DFT results

OsSb2 (Pnnm) by r2SCAN+rVV10 → formation enthalpy -0.1 eV/atom [measured: formation enthalpy -22.2 kJ/mol, or -0.0767 eV/atom (powder, high-temperature direct synthesis calorimetry)]
Ge3SiO8 (C2/m), temperature: 300 by r²SCAN → largest principal value of the r2SCAN BTE lattice thermal conductivity tensor at 300 K 44.45 W/(m·K), isotropic average of the lattice thermal conductivity tensor at 300 K without isotopic disorder (phonon Boltzmann equation, r2SCAN meta-GGA) 37.61 W/(m·K), 4-phonon to total scattering rate ratio for heat-carrying modes (phonon BTE, r2SCAN, 300 K) 2.1 %, phonon mean free path at 50% cumulative lattice thermal conductivity at 300 K (BTE, r2SCAN) 79.2 nm, lattice thermal conductivity κa at 300 K from r2SCAN BTE calculations 32.69 W/(m·K), BTE-calculated b-direction phonon thermal conductivity κph at 300 K in r2SCAN 44.45 W/(m·K)
vanadium oxide (V2O5) (#85) by G0W0 from r2SCAN, with spin-orbit coupling where it matters, averaged at 300 K, over all directions → ⟨me*⟩ (G₀W₀) 1.47 m0
yttrium sulfide (Y2S3) (#62) by r2SCAN+rVV10 → G-modulus 47 GPa, Young's modulus 119 GPa
Rh2O3(II)-type In2O3(001) surface by r²SCAN → γ_surf 1.5 J/m2
dolomite CaMgC2O6 by r²SCAN → magnetic moment 0.0 μ_B/atom
AlSeO4F (#15) by G0W0 with spin-orbit coupling → theoretical VBM–CBM gap 7.7 eV
Ni5O8 (Imm2) by r2SCAN+U → mean atomic volume 10 Å³ per atom
ordered Sn0.5Ge0.5Te (#26) by r2SCAN+rVV10 → density 6.13 g/cm^3, cohesive energy (E_coh) 3.27 eV/atom
titanium beryllium boride (TiBeB) (#74) by r²SCAN → minimum over directions of the r2SCAN phonon-limited resistivity ρ at 300 K 14.74 μΩ·cm, resistivity anisotropy ρ_max/ρ_min (r2SCAN) 2.18, electron-phonon resistivity at 77 K in the Ziman approximation 1.68 μΩ·cm, temperature coefficient of the phonon-limited resistivity at 300 K in r2SCAN 0.437 % per K, τ_Drude (300 K, r2SCAN) 11.9 fs, intraband plasma energy at the r2SCAN level 4.55 eV
Tb-Al compound Tb2Al (#194) by PBEsol → compression modulus 58 GPa
Y5In2O2 (Imma) by r²SCAN → 300 K resistivity of 8-nm-wide square nanowires from r2SCAN, corrected for spin-orbit interaction where applicable 89.8 μΩ·cm, electron Drude lifetime τD at T = 300 K from r2SCAN, with spin–orbit correction if any 12.0 fs, electrical resistivity due to phonon scattering at 77 K in the Ziman approximation, using r2SCAN with any correction for spin-orbit interaction 20.49 μΩ·cm, plasma energy ħω_p calculated with r2SCAN, including any SOC shift 1.92 eV, (1/ρ)(dρ/dT) of the phonon-limited resistivity at 300 K in r2SCAN with any SOC correction 0.360 % per K, electrical resistivity anisotropy ratio (max/min) 2.31
CsLuCdSe3 (Cmcm) by HSEsol → mean atomic volume 30 Å³ per atom
NbAu3Te3Se (#160) by r2SCAN+rVV10 → theoretical VBM–CBM gap 1.1 eV
TaGeSb (#129) by r2SCAN+rVV10 → mean atomic volume 19 Å³ per atom
Hf-Nb-Mo compound HfNb4Mo (#164), (11-20)-oriented surface by r²SCAN → γ_surf 2.2 J/m2
magnesium indium phosphide (Mg3InP3) (#160) by HSE06 → magnetic moment 0.0 μ_B/atom
platinum hafnium tin sulfide (Pt5Hf4SnS20) (#12), gap: G0W0, wavelength: 1310, thickness: 500 by r2SCAN+rVV10 with independent particles and G0W0's gap, at long wavelengths → long-wavelength refractive index (IPA) 3.00, IPA birefringence Δn(0) in the static limit 0.499
TbOCl (#129) by r²SCAN (remark: 4f moments left out) → magnetic moment 0.0 μ_B/atom
scandium zirconium niobium nitride (Sc4Zr3NbN8) (#139) by r²SCAN → density 5.95 g/cm^3, decomposition energy ΔEd (compound minus competing phases) 40 meV atom⁻¹, cohesive energy (E_coh) 6.88 eV/atom, electronic DOS g(EF) 0.25 per eV per atom
lithium cobalt copper nitride (Li4CoCuN2) (#191) by HSE06 → theoretical VBM–CBM gap 0.6 eV
Cu3SbTe2Br2 (#51) by HSE06+D3 → theoretical VBM–CBM gap 0.0 eV
Rb2KBa2W2O12As (#2) by r2SCAN0 → theoretical VBM–CBM gap 6.5 eV
Fe-Co-Ga compound Fe8Co3Ga (#123) by r²SCAN → density 8.17 g/cm^3, decomposition energy ΔEd (compound minus competing phases) 32 meV atom⁻¹, cohesive energy (E_coh) 4.66 eV/atom, electronic DOS g(EF) 0.35 per eV per atom